- KTlIn2Cl4 (space group P2/m), using the RbTlIn2Cl4 cell parameters: evGW0@r²SCAN calculated smallest direct gap 3.791 eV
- rubidium bisulfide (RbHS) (space group Cmcm), at p = 1.5 GPa: HSE06 calculated smallest direct gap 4.309 eV
- wurtzite BAs (space group P63mc): HSE06 calculated smallest direct gap 3.007 eV [experiment: BAs (zinc blende, F-43m): smallest direct gap 4.12 eV (300 K, spectroscopic ellipsometry)]
- ordered Mg0.5Cd0.5S (space group I-42d): DD-RSH-CAM calculated smallest direct gap 3.956 eV
- Cd3HgS2Se2 (space group R3m), +3.38% shear strain between [0001] and [11-20]: TASK calculated smallest direct gap 1.208 eV
- ScIn2AlN4 (space group I-4): TASK calculated smallest direct gap 2.978 eV
- SrAgPO4 (space group I-4), using the CaAgPO4 cell parameters: PBE0 calculated smallest direct gap 5.236 eV
- YTaN2O (space group Pmc21): evGW@r²SCAN calculated smallest direct gap 3.186 eV [experiment: YTaN2O (alloy, Pnma): band gap 2.1 eV (diffuse reflectance)]
- Pb5SnTe6 (space group C2/m), +2.25% biaxial strain in the (100) plane, other dimensions held: N12 calculated smallest direct gap 0.550 eV
- Na2YSbTe4 (space group P2/m): LDA calculated smallest direct gap 1.133 eV
- RbIn2TlSe4 (space group P-6m2), biaxially strained by +1% in the (10-10) plane: DSH+SOC calculated smallest direct gap 1.835 eV
- BaSb2Al2O7 (space group R32), [11-20] axis strained uniaxially by -2.4%: TPSSh calculated smallest direct gap 4.331 eV
- Li3Lu2ScSe6 (space group P-31m): GGA-PBEsol calculated smallest direct gap 2.043 eV
- TaNO (space group C2/m), -0.8% biaxial strain in the (001) plane: DD-r²SCANH calculated smallest direct gap 3.913 eV [experiment: unstrained TaNO (C2/m): smallest direct gap 2.59 eV (powder, optical)]
- ordered AlP0.8Sb0.2 (space group I-4), biaxially strained by -3% in the (001) plane: GGA-PBEsol calculated smallest direct gap 1.250 eV
- barium aluminum niobate (Ba2AlNbO6) (space group Fm-3m), uniaxial ε_[111] = +3%, ε_⊥ = 0: M06-SX calculated smallest direct gap 4.926 eV
- LuGaCO (space group R-3m): DD-RSH-CAM calculated smallest direct gap 2.569 eV
- In2AlP2As (space group P3m1): LDA+SOC calculated smallest direct gap 0.748 eV
- NaInP2Se3S3 (space group P1): HSE06+D3 calculated smallest direct gap 2.828 eV
- zinc monoselenide (ZnSe) (space group P3m1), biaxially strained by +2% in the (0001) plane: r²SCANh calculated smallest direct gap 2.294 eV [experiment: unstrained ZnSe (F-43m): band gap 2.6 eV (300 K)]
- GaAlN2 (space group R-3m), at 3 GPa: CAM-B3LYP calculated smallest direct gap 7.448 eV
- GaAl2PAs2 (space group P3m1): HSE06 calculated smallest direct gap 2.279 eV
- InAlS3 (space group R3m): LDA calculated smallest direct gap 1.772 eV
- InAl3P2As2 (space group P3m1): HSE06 calculated smallest direct gap 2.424 eV